r²SCAN gives Mg3In4Bi (C2/m) a CIE L* of 93, a colour parameter a* of 0.00, a CIELAB b* (+ yellow, − blue) of 0.00 and a chroma C* of 1.
r²SCAN+rVV10 predicts that CsI₄La (Cmc2₁, #36) has an avg. Bader charge (Cs) of 0.85 e, an avg. Bader charge (La) of 1.88 e and an avg. Bader charge (I) of -0.68 e.
r²SCAN gives monoclinic Y$_{5}$Se$_{2}$S$_{5}$ (C2/m, No. 12) a nearest-neighbour Y–S distance of 2.68 Å and a nearest-neighbour Y–Se distance of 2.77 Å.
Experiment gives Fe2CuGe2 (Pmma) a volume of 13.39 Å³/atom (diffraction). r²SCAN gives orthorhombic Fe$_{2}$CuGe$_{2}$ (Pmma, No. 51) an atomic volume of 13.5 Å³/atom.
r²SCAN predicts that monoclinic Mg$_{4}$Pd$_{2}$Sn$_{5}$ (P2/m, No. 10) has a stiffness coefficient c$_{46}$ of 0.4 GPa.
r²SCAN+U+rVV10 shifted to the HSE06 gap predicts that orthorhombic InVBr$_{3}$ (Pnma, No. 62) has a theoretical blueshift of the absorption onset from the bandgap of 0.31 eV, a photon energy at which the direct absorption coefficient reaches 10 μm⁻¹ of 3.45 eV, a direct absorption coefficient at 589 nm of 0.00 per μm and a theoretical maximum power conversion efficiency of a 0.5 μm thick solar cell from direct absorption of 10.4 %.
r²SCAN predicts that B₄Fe₄Nd (P4₂/n, #86) has a (ρλ)_max (worst transport axis) of 50.6 ×10⁻¹⁶ Ω m².
r²SCAN+rVV10 shifted to the HSE06 gap predicts that monoclinic CsCuCl$_{3}$ (C2/m, No. 12) has a theoretical blueshift of the absorption onset from the bandgap of 0.12 eV, a photon energy at which the direct absorption coefficient reaches 10 μm⁻¹ of 2.83 eV, a direct absorption coefficient at 589 nm of 0.00 per μm and a theoretical maximum power conversion efficiency of a 0.5 μm thick solar cell from direct absorption of 9.4 %.